WReSe4 in #6 | optB88-vdW | mean atomic volume 22 Å^3/atom
aluminum selenide in #167 | LDA | mean atomic volume 20 Å^3/atom; vs observed: Al2Se3 (Cc): volume = 24.63 Å³/atom (diffraction)
TiO2(B) in C2/m | PET-OMAD-S (machine-learned potential) | mean atomic volume 12 Å^3/atom; vs observed: TiO2 (P42/mnm): volume = 10.39 Å³/atom (300 K, diffraction)
ordered Sc0.5Al0.5N in #8, -1.5% uniaxial deformation along [001] | PET-OMat-S (machine-learned potential) | mean atomic volume 12 Å^3/atom
Tl2InSbS4 in I-42m | GGA-PBE | mean atomic volume 30 Å^3/atom
BiVC2 in R3m | MACE-MPA-0+D3(BJ) (machine-learned potential) | mean atomic volume 15 Å^3/atom
1T-titanium ditelluride | LDA | mean atomic volume 24 Å^3/atom; vs observed: volume = 26.76 Å³/atom (diffraction)
bcc aluminum | MEAM (force field) | mean atomic volume 17 Å^3/atom; vs observed: Al (Fm-3m): volume = 16.60 Å³/atom (diffraction)
AgCuAu in #107, P = 16 GPa | GGA-PBEsol | mean atomic volume 14 Å^3/atom
BaInBi in P63/mmc | WC | mean atomic volume 37 Å^3/atom
CdZn2S2Te in #44 | GGA-PBE | mean atomic volume 25 Å^3/atom
NbWAl in #187 | PET-OMat-S (machine-learned potential) | mean atomic volume 17 Å^3/atom
Y2Se2Te in I-4m2 | SevenNet-0 (machine-learned potential) | mean atomic volume 35 Å^3/atom
BaCaHf2O6 in #123, P = 6 GPa | GGA-PBEsol | mean atomic volume 13 Å^3/atom
α-quartz silica in #152 | rigid-ion Morse (force field) | mean atomic volume 13 Å^3/atom; vs observed: volume = 12.57 Å³/atom (diffraction)
Ti2Mo5CrN8 in #156, +2% biaxial strain parallel to (0001) | PET-OMat-S (machine-learned potential) | mean atomic volume 10 Å^3/atom
In3AlN3As in #160 | GGA-PBE | mean atomic volume 17 Å^3/atom
ScInGa2N4 in #6 | PET-OMat-S (machine-learned potential) | mean atomic volume 13 Å^3/atom
Rh in Fm-3m | r²SCAN | mean atomic volume 14 Å^3/atom; vs observed: volume = 13.75 Å³/atom (diffraction)
laurite (ruthenium disulfide), relaxed from the pyrite structure | PET-OMat-S+D3(BJ) (machine-learned potential) | mean atomic volume 15 Å^3/atom; vs observed: volume = 14.72 Å³/atom (diffraction)
ScBN2 in #25 | rev-vdW-DF2 | mean atomic volume 11 Å^3/atom
PtPdGeSi in Pm, +1.6% uniaxial strain along [100] | GGA-PBEsol | mean atomic volume 15 Å^3/atom
MgCd3Te4 in P3m1, +3% uniaxial strain along [11-20] | PBE+D3 | mean atomic volume 34 Å^3/atom
HfSi5Ge5C in #8 | GGA-PBEsol | mean atomic volume 20 Å^3/atom